Calculated properties

Task: estimate the MACE-MPA-0 (machine-learned potential) result for TiNiGeSi (space group Pmn21).
Answer: volume 13.7 Å³/atom

Q: What does GGA-PBE give for Mo substituting for Ti (site 2 of 4) in Ti6CN5 (space group P2/m) (1 in 12)?
A: The substitution energy is 2.94 eV.

Task: estimate the LAK result for a neutral Li-on-Sn antisite defect (next to 13 Li and 1 Sn) in Li7Sn2 (space group Cmmm) (36-atom cell).
Answer: density of states within about 0.4 eV of the Fermi level 0.199 states/eV per atom

Q: What does GGA-PBEsol give for TaTiRu2 (110) (space group P4/mmm) (8.8 Å film)?
A: The work function is 4.66 eV.

Experimentally, FeSe2 (Pnnm) has a formation enthalpy of -108.7 kJ/mol (powder, 298.15 K, assessed thermochemical data).
Task: estimate the r²SCAN result for marcasite-type FeSe2 (remark: doubtful).
Answer: formation energy -0.31 eV/atom

Task: estimate the GGA-PBE result for ZnAlGaSe4 (space group I-4).
Answer: mean electron effective mass 0.16 m_e

Q: What does MACE-MPA-0 (machine-learned potential) give for the (010) surface of HfZrO4 (space group Pmmn) (5.4 Å film)?
A: The surface energy is 1.58 J/m2.

Task: estimate the HSE06@PBE result for ordered Ge0.25Si0.75O2 (010) (space group Immm) (9.0 Å film).
Answer: electron affinity 4.13 eV

Q: What does GGA-PBEsol give for Co3NiGeSi3 (space group R3)?
A: The density of states within about 0.4 eV of the Fermi level is 0.353 states/eV per atom.

Q: What does PBE+D3(BJ) give for a neutral In vacancy defect (next to 1 In and 3 S) in ordered In0.5Ga0.5S0.5Se0.5 (space group P3m1) (48-atom cell, from the pure elements)?
A: The formation energy is 2.52 eV.

Q: What does LDA give for a two-dimensional structure of Janus SnSSe (space group P3m1) (4 layers) (remark: doubtful)?
A: The ionization energy is 5.79 eV.

Q: What does r²SCAN give for ordered Sn0.5Ge0.5BiSbTe4 (space group C2/m)?
A: The mean distance from Ge to its 6 nearest neighbours is 3.012 Å and the mean distance from Sn to its 6 nearest neighbours is 3.064 Å.

Q: What does GGA-PBE give for orthorhombic Cd2SnO4 (010) (5.0 Å film)?
A: The ionization energy is 5.63 eV.

Task: estimate the rVV10 result for a two-dimensional structure of MnSb2F12 (space group P-1) (2 layers).
Answer: ionization energy 7.94 eV

Q: What does GGA-PBEsol give for SnPbSi4Ge6 (space group Cm)?
A: The highest zone-centre vibration of the computed cell is 393.3 cm⁻¹ and the energy of mixing from SnSi2Ge3 and PbSi2Ge3 in the Imm2 structure is 1.247 meV/atom.

Q: What does GGA-PBEsol give for InTe (010) (space group C2/m) (8.8 Å film)?
A: The ionization energy is 5.00 eV.

Q: What does PBEsol+D3 give for a neutral Si vacancy in ZnSiO3 (space group R32) (40-atom cell, from the pure elements) (remark: doubtful: it includes the strain energy of another functional's geometry)?
A: The formation energy is 11.99 eV.

Task: estimate the r²SCAN result for Sc3InGa2N6 (space group P2/m) (remark: doubtful: it includes the strain energy of another functional's geometry).
Answer: energy of mixing from ScInN2 and ScGaN2 in the P2/m structure 32.59 meV/atom

Task: estimate the MACE-MPA-0 (machine-learned potential) result for SrHfO3 (space group Imma).
Answer: volume 13.9 Å³/atom

Q: What does GGA-PBE give for Ni3PtGeSi3 (space group Pm)?
A: The density is 8.167 g/cm³, the mean distance to the nearest neighbour is 2.344 Å, the lattice constant a is 5.325 Å, the lattice constant b is 3.460 Å, the lattice constant c is 5.826 Å and the β of the conventional cell is 90.12 °.

Task: estimate the HSE06@PBE result for a two-dimensional structure of HfSSe (space group P3m1) (1 layer).
Answer: electron affinity 4.61 eV

Task: estimate the GGA-PBE result for ordered Hf0.125Zr0.125Ti0.75Si (space group Cmmm).
Answer: density of states within about 0.4 eV of the Fermi level 0.593 states/eV per atom

Task: estimate the WC result for CoNiSi2 (space group Pmn21).
Answer: calculated band gap 0.00 eV

Q: What does HSE give for the (11-20) surface of TiSiC2 (space group P3m1) (8.0 Å film)?
A: The calculated band gap is 1.57 eV.